crystal	space group	system	theory	remark	result	expt.
In2Ga3AlSb6	Cm	-	r2SCAN+D4	doubtful: it includes the strain energy of another functional's geometry	E_f -0.19 eV per atom	-
Ruddlesden–Popper Cs2CdCl4	I4/mmm	(100) surface, 5.4 Å film	HSE06	-	calculated bandgap 4.83 eV	Cs2CdCl4 (Ruddlesden-Popper n=1, I4/mmm): optical gap = 4.91 eV (nanostructure, 11 nm, diffuse reflectance UV-vis)
Mg2SiGeO6	Cm	-	MACE-MPA-0 (machine-learned potential)	-	transverse elastic wave velocity in the polycrystal 3.124 km/s; ΘD (elastic) 487.4 K	-
tetragonal SiSe2	I-42d	(110) surface plane, 8.5 Å thick film	PBE	-	EA 4.30 eV	-
monoclinic TaMoSe4	Cm	two-dimensional (2D) nanosheet, layer count 1	LDA	doubtful: it includes the strain energy of another functional's geometry	E_f -0.71 eV per atom	-
monoclinic In2GaSb3	Cc	-	PET-OMAD-S (machine-learned potential)	-	mean atomic volume 32.4 Å3/atom	-
orthorhombic ordered Sn0.5Ge0.5O2	Cmmm	-	HSE03	-	calculated bandgap 2.51 eV	-
trigonal ScInAlN3	P-3m1	-	r2SCAN	-	lattice parameter a 3.126 Å; cell parameter along the c axis 15.27 Å	-
IrPt2Cu3	P3m1	-	PBEsol	-	D(E) averaged from about 0.4 eV below to about 0.4 eV above EF 0.810 states/eV per atom; spin polarization near the Fermi level -2.87 %; maximum atom-resolved spin moment 0.381 μ_B	-
PbSnSSe	R3m	(11-20) surface, 8.4 Å film	PBEsol	-	average nearest-neighbor distance 2.692 Å; film thickness (nucleus to nucleus) 6.472 Å; smallest interatomic separation 2.624 Å	-
CsKTe3	Cmc21	-	PBE	-	lattice parameter a 8.438 Å; unit-cell edge length b 12.34 Å; cell parameter along the c axis 8.364 Å; theoretical density 4.232 g cm⁻³; average nearest-neighbor distance 3.210 Å; smallest interatomic separation 2.863 Å	-
trigonal TiCoNiSi6	P3m1	point defect Vac_Si (q = 0) (next to 3 Co, 1 Ni and 6 Si), 36 atoms/cell	PBE	-	mean outward displacement of first-shell atoms from the defect site -0.010 Å; maximum host-atom displacement 0.069 Å	-
tetragonal Mg2CdZnO4	P4/mmm	point defect Vac_Mg (q = 0), 32-atom simulation cell, with respect to the elemental phases	PBEsol	-	formation energy 5.65 eV	-
trigonal VS2	P-3m1	two-dimensional (2D) nanosheet, 2-layer-thick film	LDA	-	workfunction 5.77 eV	-
tetragonal MgF2	-	point defect S_F, site fraction 1/16	PBE+D3(BJ)	-	cell spin magnetic moment 1 μ_B; maximum atom-resolved spin moment 0.988 μ_B	-
GaAl3N4	Pmn21	(100) surface, 7.8 Å film	PBE	-	ionisation energy 5.73 eV	-